DFT (LDA) predicts that orthorhombic MgSnO2 [No. 25] (ordering with Pmm2 symmetry, 75% of pairs unlike) has a cell volume per atom of 16.0 A^3/atom.
hybrid DFT (HSE06) gives NaWOH3 [P-1] a theoretical energy band gap of 0.00 eV.
As measured, Mo6PbS8 (R-3) has a volume of 18.63 Å³/atom (diffraction). DFT (PBE) predicts that Chevrel-phase Mo6PbS8 has a cell volume per atom of 19.2 A^3/atom.
GW (G0W0@PBE) gives trigonal ZrSnO4 [No. 164] ((0001) plane strained biaxially by +1.5%, remaining dimensions unchanged) a theoretical energy band gap of 3.24 eV.